1. KTaO3 in Pm-3m: GGA-PBEsol (remark: doubtful: two programs disagree under PBEsol) theoretical band gap 2.1 eV; vs measured: band gap = 3.6 eV (perovskite)
2. FrCsPtH$_2$ in I4mm, 1 + 1 superlattice: DD-r²SCANH theoretical band gap 2.7 eV
3. SrNiPtGe in P2/m, 1 + 1 superlattice: HSE theoretical band gap 0.0 eV
4. Ti$_2$Ni$_3$ in I4/mmm: PBEsol+DMFT theoretical band gap 0.0 eV
5. Mo$_3$Cd in Pm$\bar{3}$n: GGA-PBEsol theoretical band gap 0.0 eV
6. alpha-copper indium diselenide: HSEsol theoretical band gap 0.7 eV; vs measured: band gap = 1.05 eV (chalcopyrite)
7. HfAuGa in F$\bar{4}$3m: HSE theoretical band gap 0.9 eV
8. TaRhCuNi$_3$ in R3m: r²SCAN+rVV10 theoretical band gap 0.0 eV
9. YLuLa$_6$O$_2$ in Pmma, 2 + 2 superlattice: HSE theoretical band gap 0.0 eV
10. MoPd$_3$ in I4/mmm: PBEsol+DMFT theoretical band gap 0.0 eV
11. copper(I) tetrabromoaluminate in I$\bar{4}$: HSE theoretical band gap 4.2 eV; vs measured: CuAlBr4 (P-42c): optical gap = 4.39 eV (powder, diffuse reflectance onset)
12. Rh$_2$PtTi$_2$Al$_2$ in R3m, 1 + 1 superlattice: HSE theoretical band gap 0.9 eV
13. Sr$_2$AgMg in P2$_1$/m: vdW-DF-cx theoretical band gap 0.0 eV
14. Ta$_2$V in P4/mmm: HSE theoretical band gap 0.0 eV
15. SrNiPdGaSi in Pma2, 2 + 2 superlattice: HSE theoretical band gap 0.0 eV
16. CaMg2Se3 in P-3m1: DD-RSH-CAM theoretical band gap 3.5 eV
17. HfSc2Cu in P4/mmm: GGA-PBEsol theoretical band gap 0.0 eV
18. zirconium titanate in P2$_1$/m, 4 + 4 superlattice: HLE17 theoretical band gap 2.6 eV; vs measured: ZrTiO4 (alloy, Pbcn): band gap = 3.65 eV (diffuse reflectance at room temperature)
19. Ga$_2$BiAs in P$\bar{4}$m2: r²SCAN+D3(BJ) theoretical band gap 0.0 eV
20. ZrSnGe$_2$O$_8$ in Cmmm, 1 + 1 superlattice: GGA-PBEsol theoretical band gap 1.8 eV
21. CuCNSe in R3m: rMGGAC theoretical band gap 2.4 eV
22. MoPdPt in Cmme, 2 + 2 superlattice: SG4 theoretical band gap 0.0 eV
23. Cu6InSn in P-6m2, 1 + 1 superlattice: GGA-PBEsol theoretical band gap 0.0 eV
24. PbSnSe$_2$, 2D slab: LDA theoretical band gap 0.7 eV